Calculated properties

At the PET-OMAD-S (machine-learned potential) level, TiNb2TaSi4 (Pmm2, no. 25) shows a bulk modulus B of 163 GPa.

At the PET-OMat-S (machine-learned potential) level, Ga3Al3N4P2 (P3m1, no. 156) shows a bulk modulus B of 126 GPa.

At the PET-OMat-S (machine-learned potential) level, CaAu4Sn (F-43m, no. 216) shows a bulk modulus B of 82 GPa.

Experimentally, CO2 (Pa-3) has a bulk modulus of 8 GPa (from measured speeds of sound). According to PET-OMAD-S+D3(BJ) (machine-learned potential), CO2 (P4_2/mnm, no. 136) has a bulk modulus B of 5 GPa.